Calculated properties

formula & symmetry & case & measured & functional & remark & calculated band gap [eV] \\
\hline
ReSeTe & Pm, No. 6 & - & - & vdW-DF3-opt1 & - & 0.0 \\
GaAl3N4 & Amm2, No. 38 & +2% uniaxial strain along [100] & GaAl3N4 (alloy, P63mc): band gap 5.2 eV (film, doped, 295 K, photoluminescence) & rSCAN & - & 3.9 \\
Al4PAs3 & R3m, No. 160 & at 6 GPa & - & GW (G₀W₀@r2SCAN) & - & 2.0 \\
RbNaCdF6 & P312 & +3% shear strain between [11-20] and [0001] & - & DFT-HSE06 & doubtful: the cell isn't fully relaxed & 0.0 \\
Co4HfZrGe4 & Cmmm, No. 65 & - & - & DFT-PBEsol & - & 0.0 \\
Ni2In-type Zr2Al & - & - & Zr2Al (phase not stated): band gap 0 eV (metallic, no gap) & DFT-HSE06 & - & 0.0 \\
Mg5ZnO6 & P4/mmm, No. 123 & - & - & r2SCAN0 & - & 5.9 \\
Rb2VMnF6 & Fm-3m, No. 225 & - & - & TPSSh & - & 2.8 \\
KTaF6 & Fm-3m & - & - & DFT-PBEsol & - & 6.6 \\
B1 NaBr & - & +2.25% shear strain between [110] and [001] & unstrained NaBr (Fm-3m): band gap 7.1 eV & DFT-HSE06 & - & 5.3 \\
B3N2As & P3m1, No. 156 & at 8 GPa & - & HISS & - & 0.0 \\
LaY2CuO6 & Pm, No. 6 & - & - & DD-r2SCANH & - & 2.7 \\
KGeO6I & P312, No. 149 & - & - & DFT-HSE06 & - & 4.8 \\
V3GaO6 & R3, No. 146 & - & - & DFT-r2SCAN & - & 0.0 \\
AcScTeO6 & P312 & +2% uniaxial strain along [0001], other dimensions held & - & r2SCANh & - & 4.6 \\
ZrMn2O6 & P-31m & on the lattice of TiMn2O6 & - & DFT-HSE06 & - & 3.8 \\
CaZnPtGe2 & I-4m2, No. 119 & - & - & HSE12s+SOC & - & 0.0 \\
GaO & Imm2 & - & - & DFT-HSE06 & - & 2.8 \\
B2 VRu & - & -3% biaxial strain in the (111) plane & unstrained VRu (CsCl type, Pm-3m): band gap 0 eV (a metal, no gap) & DFT (LDA) & - & 0.0 \\
YCo4Ga & F-43m, No. 216 & -1% uniaxial strain along [001] & - & DFT-HSE06 & - & 0.0 \\
Y2S3 & P-3m1, No. 164 & - & Y2S3 (monoclinic, P21/m): band gap 2.58 eV & DD-r2SCANH & - & 3.4 \\
BN & F-43m, No. 216 & - & band gap 6.17 eV (cubic, single crystal, indirect, derived from free exciton emission, cathodoluminescence) & PBEsol+D3(BJ) & - & 4.3 \\
Ga5AsSb4 & R3m, No. 160 & - & GaAs0.2Sb0.8 (alloy, F-43m): band gap 0.68 eV (polycrystal, 300 K, optical) & AM05 & - & 0.0 \\
Sn2S3Se & P-1, No. 2 & +1.6% biaxial strain in the (100) plane, other dimensions held & - & HSE06+D3(BJ) & - & 1.4 \\
TiNbGe & I4/mmm, No. 139 & - & - & DFT-HSE06 & - & 0.0 \\
Pd4S & P-42_1c, No. 114 & +2.4% uniaxial strain along [100] & - & r2SCAN+SOC & - & 0.0 \\
PtSiO3 & C2/m, No. 12 & - & - & DD-RSH-CAM & - & 4.5 \\
Bi3O4Br & P4/mmm, No. 123 & - & - & DFT-PBEsol & - & 0.8 \\
Hf2InC MAX phase & P63/mmc & at 8 GPa & Hf2InC (211 MAX phase, P63/mmc) at ambient pressure: band gap 0 eV (a metal, no gap) & TPSS & - & 0.0 \\
Os3RuSe8 & R-3, No. 148 & - & - & DFT-HSE06 & - & 0.7 \\
TiRh2In & P4/mmm, No. 123 & - & - & DFT-HSE06 & - & 0.0 \\
BaMgAl3 & I-4m2, No. 119 & +2% uniaxial strain along [100] & - & DFT-HSE06 & - & 0.0 \\